| formula | symmetry | system | experimental value | method | remark | result |
|---|---|---|---|---|---|---|
| Cu₂Ga₂Se₃Te | C2, #5 | - | - | HSE | - | lattice constant a 12.66 angstrom; b lattice parameter 5.743 angstrom; lattice parameter c 5.771 angstrom; theoretical density 5.580 g/cm3; mean nearest-neighbour (NN) spacing 2.456 angstrom; β angle of the conventional unit cell 116.5 degrees |
| CaCoOS | Cmc2₁, #36 | +3% shear strain between [010] and [100] | - | PBEsol+DMFT | - | largest lasting magnetic moment of any d shell in the paramagnetic regime 2.781 Bohr magnetons; largest instantaneous d-electron local moment 2.825 Bohr magnetons |
| hexagonal close-packed rhodium metal | - | - | Rh (Fm-3m): plasma energy = 5.19 eV (from infrared Drude fit, optical), plasma energy = 4.16 eV (from infrared Drude fit, optical), product of resistivity and mean free path = 4.5 10⁻¹⁶ Ω m² (film, by Fuchs' model, Fuchs-Sondheimer fit of resistivity against thickness) | DFT-LDA | - | density of states N(E) averaged over approximately E_F ± 0.2 eV 1.566 states/eV per atom; directionally averaged bare plasma frequency 8.673 eV; basal-plane Drude plasma energy ħω_p 8.130 eV; intraband plasma energy for polarisation parallel to the c axis 9.669 eV; orientation-averaged ρλ product 3.605 10⁻¹⁶ Ω m²; basal-plane ρλ 4.428 10⁻¹⁶ Ω m² |
| MgCoGe | P4/nmm | - | a = 3.896, c = 6.193 Å (X-ray diffraction) | r²SCAN | - | lattice constant a 3.856 angstrom; lattice parameter c 6.114 angstrom; theoretical density 5.693 g/cm3; mean nearest-neighbour (NN) spacing 2.491 angstrom; shortest Co–X distance (X in the first shell) 2.367 angstrom; maximum distance from Co to its first-shell neighbors 2.367 angstrom |
| W₂Mo₂Si₇Ge | I4mm, #107 | - | - | HSE | - | formation energy -0.40 eV per atom |
| MgCdS₂ | R3̄m, #166 | - | - | SevenNet-0 (machine-learned potential) | without LO-TO splitting | ω_max(Γ) 372 cm⁻¹ |
| LaAuCdGe₂ | I4̄m2, #119 | - | - | HSE12 | - | density of states N(E) averaged over approximately E_F ± 0.2 eV 0.365 states/eV per atom |
| Pd₂CuSn | P4/mmm, #123 | - | - | DFT-LDA | - | volume per atom 14.6 Å^3/atom |
| KSbS | P2₁/m, #11 | - | - | HSE | - | calculated smallest direct gap 1.049 eV |
| Hg₃SSe₂ | P3m1, #156 | - | - | HSE | - | calculated band gap 0.00 eV |
| Al₃BP₄ | Amm2, #38 | - | - | GGA-PBEsol | without LO-TO splitting | ω_max(Γ) 598 cm⁻¹ |
| NaHS (sodium hydrogen sulfide) | I4/m, #87 | - | - | SevenNet-0 (machine-learned potential) | - | volume per atom 18.8 Å^3/atom |
| Cd₂ZnSeS₂ | Cmc2₁, #36 | - | - | PET-MAD-S 1.6 (machine-learned potential) | - | formation energy -0.86 eV per atom |
| CsLaS₂ | R3̄m, #166 | - | - | GGA-PBEsol | - | calculated smallest direct gap 2.495 eV |
| CaZrGeO5 | C2/c | +0.8% biaxial strain in the (001) plane | - | GGA-PBEsol | - | calculated smallest direct gap 3.724 eV |
| Cu2GeS3 | P31m | - | - | r²SCAN | - | density of states N(E) averaged over approximately E_F ± 0.4 eV 0.367 states/eV per atom; relative total energy (Cmc21 phase taken as zero) 97.82 meV/atom |